1. lithium nickel oxide [I4_1/amd]: r2SCAN+U density 4.86 g/cc, formation energy ΔEcp relative to the most competing phases 8 meV/atom; vs observed: LiNiO2 (layered, R-3m): density 4.7 g/cm³
2. YIF8 [P-1]: r2SCAN+rVV10 density 4.32 g/cc, formation energy ΔEcp relative to the most competing phases 27 meV/atom, atomization energy per atom 4.12 eV/atom
3. Zn2Ga3Ge5 [P-1]: r2SCAN magnetic moment per atom 0.00 μ_B/atom
4. BaSiBi [P1]: r2SCAN V/N 37.4 Å³/atom
5. Th5Ir2H8O6 [I4/mmm]: r2SCAN+rVV10 density 11.29 g/cc, formation energy ΔEcp relative to the most competing phases 33 meV/atom, atomization energy per atom 6.04 eV/atom, total density of states (TDOS) at EF 0.21 per eV per atom
6. manganese orthosilicate [I4/mmm]: r2SCAN shear elastic modulus 95.9 GPa, modulus of elasticity in tension 250 GPa; vs observed: Mn2SiO4 (olivine, Pnma): shear modulus 54 GPa (single crystal, 298 K, isotropic average)
7. Mg3TaO5 [P2/c]: r2SCAN V/N 10.5 Å³/atom
8. Ca3Co5Al2Si5 [Pmm2]: r2SCAN density 4.37 g/cc, formation energy ΔEcp relative to the most competing phases 102 meV/atom, atomization energy per atom 4.48 eV/atom, total density of states (TDOS) at EF 0.44 per eV per atom
9. MnRhAuAl2 [I4mm]: r2SCAN maximum local moment m_max 3.72 Bohr magnetons, μ_0M_s 0.00 T, modulus of the electron spin polarization P(EF) 0.00 %, energy of the lowest non-ferromagnetic order relative to the ferromagnetic state -6 meV per magnetic atom
10. Sr5P2O2 [Pnma]: r2SCAN theoretical minimum direct band gap 1.77 eV
11. TiMo2Si [P4_2/mmc]: r2SCAN enthalpy of formation -0.46 eV/atom
12. FeGa3O6 [C2/c]: HSE06 theoretical band gap Eg 3.96 eV; vs observed: Ga1.5Fe0.5O3 (alloy, C2/m): band gap 2.78 eV (film, doped, optical transmission)
13. NbO2(CO2) [R-3m]: r2SCAN+rVV10 (remark: the magnetic order is undecided) maximum local moment m_max 0.50 Bohr magnetons, μ_0M_s 0.15 T, modulus of the electron spin polarization P(EF) 100 %, energy of the lowest non-ferromagnetic order relative to the ferromagnetic state 0.0 meV per magnetic atom
14. LaNiAl3 [I4mm]: r2SCAN density 4.81 g/cc, formation energy ΔEcp relative to the most competing phases 47 meV/atom, atomization energy per atom 4.44 eV/atom, total density of states (TDOS) at EF 0.52 per eV per atom
15. LiMnF3(11-26) surface [R3c]: r2SCAN+U surface energy γ 0.70 J/m2
16. Ni3V2O6 [C2/m]: r2SCAN maximum local moment m_max 1.59 Bohr magnetons, μ_0M_s 0.00 T, energy of the lowest non-ferromagnetic order relative to the ferromagnetic state -27 meV per magnetic atom